At the PBE level, rock-salt potassium fluoride shows a V/N of 19.9 Å³ per atom. In experiments on it, the volume is 19.11 Å³/atom (diffraction).

At the MACE-MPA-0 (machine-learned potential) level, 2H-SiC (P63mc) (+1.6% biaxial strain in the (11-20) plane, other dimensions held) shows an energy difference ΔE with respect to the unstrained lattice of 9.319 meV atom⁻¹ and an average in-plane stress (tensile positive) of 8.535 GPa.

At the r2SCAN level, TiAgAl (I4mm) shows a lowest ω_opt(Γ) (< 0 if imaginary) of 130.3 1/cm.

According to PBEsol, TaNiSi (F-43m) (on the lattice of HfNiSi) has a N(E) within ~0.2 eV of E_F of 0.785 states/eV per atom, a ⟨v_F⟩ of 3.640 10⁵ m/s and a highest spin magnetic moment among all atomic sites of 0.000 μ_B.

At the PET-OMAD-S (machine-learned potential) level, Na5Li3Te4 (P-43m) shows a ΔH_f of -0.91 eV/atom.

At the PBEsol level, ceria (cerium dioxide) (at 4 GPa) shows a lowest ω_opt(Γ) (< 0 if imaginary) of 295.9 1/cm, a one-third of the trace of the high-frequency dielectric tensor of 7.744, a mean long-wavelength refractive index of 2.783 and an extraordinary minus ordinary refractive index of 0.000. In the lab, CeO2 (Fm-3m) at ambient pressure shows a refractive index of 2.404 (at 800 nm). In the lab, CeO2 (fluorite, Fm-3m) at ambient pressure shows an electronic permittivity of 5.31.

According to GW (G₀W₀@PBE), anatase titania has a computed band gap E_g of 3.58 eV. Experimentally, TiO2 (I41/amd) has a band gap of 3.4 eV.

According to PBE+D3(BJ), MgHgS2 (P-4m2) (-2% uniaxial strain along [001]) has an orientationally averaged effective hole mass (harmonic average) of 0.345 m0, an energy difference ΔE with respect to the unstrained lattice of 0.606 meV atom⁻¹ and a uniaxial normal stress (compression negative) of -0.384 GPa.